{"compound": "SnRhTiLi", "space_group": "F-43m, no. 216", "method": "RPA@r2SCAN", "formation energy [eV per atom]": -0.73}
{"compound": "BeCdGe2P4", "space_group": "I-4", "method": "DFT (r2SCAN)", "lattice constant a [Å]": 5.443, "lattice constant c [Å]": 10.74, "density [g/cm³]": 4.077, "mean distance to the nearest neighbour [Å]": 2.284}
{"compound": "Al2Cu2SeS3", "space_group": "C2, no. 5", "system": "+2% uniaxial strain along [010], other dimensions held", "method": "DFT (r2SCAN)", "theoretical band gap [eV]": 1.91}
{"compound": "rock-salt CaO", "space_group": "Fm-3m, no. 225", "method": "DFT (PBEsol)", "volume [Å³ per atom]": 13.5, "experiment": "volume 13.92 Å³/atom (298 K, diffraction)"}
{"compound": "TiHfIr2", "space_group": "P4/mmm", "method": "DFT (r2SCAN)", "resistivity from phonons at 300 K (in the basal plane) [μΩ cm]": 24.84, "resistivity from phonons at 300 K (along c) [μΩ cm]": 22.41, "electron-phonon coupling constant λ": 0.517, "electrons' mean free path at 300 K [nm]": 6.756}
{"compound": "TaPdAl", "space_group": "I4mm", "method": "r2SCAN+D3(BJ)", "formation energy [eV per atom]": -0.57}
{"compound": "SnMnCa", "space_group": "P4/nmm, no. 129", "method": "hybrid DFT (HSE06)", "remark": "not the ground state", "formation energy [eV per atom]": -0.48}
{"compound": "Pd3Ca2Sb", "space_group": "R-3m, no. 166", "method": "MACE-MPA-0 (machine-learned potential)", "shear modulus (Hill average) [GPa]": 31.06, "Young's modulus (Hill average) [GPa]": 81.48, "elastic constant C11 [GPa]": 118.3, "elastic constant C12 [GPa]": 35.69, "elastic constant C13 [GPa]": 51.96, "elastic constant C33 [GPa]": 139.5}